CdPtF6 (R-3): calculated and measured properties

Lattice constant c
- calculated, PBE: 14.64 Å
- calculated, r2SCAN: 14.66 Å
- calculated, PBEsol: 14.54 Å
- experiment: 14.603 Å (single crystal, X-ray diffraction)
- experiment: 14.623 Å (diffraction)
- experiment: 14.62 Å (LiSbF6 type, powder)

Volume
- calculated, SevenNet-l3i5 (machine-learned potential): 14.96 Å³/atom
- calculated, LDA: 12.07 Å³/atom
- calculated, r2SCAN: 13.79 Å³/atom
- calculated, PET-OMat-S (machine-learned potential): 14.94 Å³/atom
- calculated, PBE: 15.04 Å³/atom
- calculated, PW91: 14.95 Å³/atom
- calculated, PET-OMat-S+D3(BJ) (machine-learned potential): 14.13 Å³/atom
- calculated, HSE06: 14.85 Å³/atom
- calculated, PBEsol: 13.86 Å³/atom
- calculated, r2SCAN+rVV10: 13.28 Å³/atom
- calculated, PET-OMAD-S (machine-learned potential): 13.97 Å³/atom
- experiment: 13.82 Å³/atom (diffraction)

Lattice constant a
- calculated, PBEsol: 5.124 Å
- calculated, r2SCAN: 5.105 Å
- calculated, PBE: 5.307 Å
- experiment: 5.116 Å (single crystal, X-ray diffraction)
- experiment: 5.118 Å (diffraction)

Density
- calculated, r2SCAN: 6.34 g/cm³
- calculated, PBEsol: 6.352 g/cm³
- calculated, PBE: 5.81 g/cm³
- calculated, r2SCAN+rVV10: 6.59 g/cm³
- experiment: 6.28 g/cm³ (LiSbF6 type, powder)